DFT results

compound; space group; functional; volume [Å³ per atom]; lab value
Tl3MgBa; I-4m2; PBEsol; 30; -
VB2PO8; P-4; r2SCAN; 12; -
ScGeH; Cmcm; r2SCAN; 13; -
tantalum dihydride; P63mc; r2SCAN; 8; -
BeNiCoSi2; P3m1; r2SCAN; 11; -
lucabindiite (KAs4O6Cl); -; rev-vdW-DF2; 18; volume 17.68 Å³/atom (diffraction)
Bi2Ca2Ba2O; I4/mmm; r2SCAN+rVV10; 31; -
AgCuI2; Pccm; optB86b-vdW; 29; -